First-principles data

* KYTi2O6 in No. 123: MACE-MPA-0 (machine-learned potential) (remark: without LO-TO splitting) maximum zone-center phonon frequency (no LO-TO splitting) 793 cm^-1
* ZnHgBr4, ultrathin sheet, both in-plane lattice constants changed by +1.2%: DFT-PBEsol (remark: without LO-TO splitting) maximum zone-center phonon frequency (no LO-TO splitting) 178 cm^-1
* Mg4Sb2Se in No. 123: PET-OMat-S (machine-learned potential) (remark: without LO-TO splitting) maximum zone-center phonon frequency (no LO-TO splitting) 284 cm^-1
* GeSi3 in P2/m, -1.6% biaxial strain in the (100) plane: Tersoff (force field) (remark: without LO-TO splitting) maximum zone-center phonon frequency (no LO-TO splitting) 540 cm^-1 [lab value: Si0.75Ge0.25 (diamond-type random alloy, Fd-3m): highest zone-centre phonon = 502 cm⁻¹ (film, 300 K, Raman scattering)]
* Sn2PtS4Se2, sheet: PET-MAD-S 1.6 (machine-learned potential) (remark: without LO-TO splitting) maximum zone-center phonon frequency (no LO-TO splitting) 317 cm^-1
* BiP in No. 160: DFT (LDA) (remark: without LO-TO splitting) maximum zone-center phonon frequency (no LO-TO splitting) 198 cm^-1
* AlInO3 in No. 161: DFT-PBEsol (remark: without LO-TO splitting) maximum zone-center phonon frequency (no LO-TO splitting) 676 cm^-1
* NaCl-type VH: MACE-MPA-0 (machine-learned potential) (remark: without LO-TO splitting) maximum zone-center phonon frequency (no LO-TO splitting) 953 cm^-1
* half-Heusler MgAgSb: MACE-MPA-0 (machine-learned potential) (remark: without LO-TO splitting) maximum zone-center phonon frequency (no LO-TO splitting) 150 cm^-1
* InGaSeTe in No. 160, +2.4% (0001) biaxial strain, out-of-plane dimension fixed: PET-OMat-S+D3(BJ) (machine-learned potential) (remark: without LO-TO splitting) maximum zone-center phonon frequency (no LO-TO splitting) 239 cm^-1
* greenockite (CdS), (0001) biaxial strain, ε = -1.6%: PET-MAD-S 1.6+D3(BJ) (machine-learned potential) (remark: without LO-TO splitting) maximum zone-center phonon frequency (no LO-TO splitting) 315 cm^-1 [lab value: CdS (F-43m): highest zone-centre phonon = 246 cm⁻¹ (film, 4.1 nm, 100 K, in situ resonant Raman)]
* CdSrHg2 in No. 225: DFT-PBEsol (remark: without LO-TO splitting) maximum zone-center phonon frequency (no LO-TO splitting) 126 cm^-1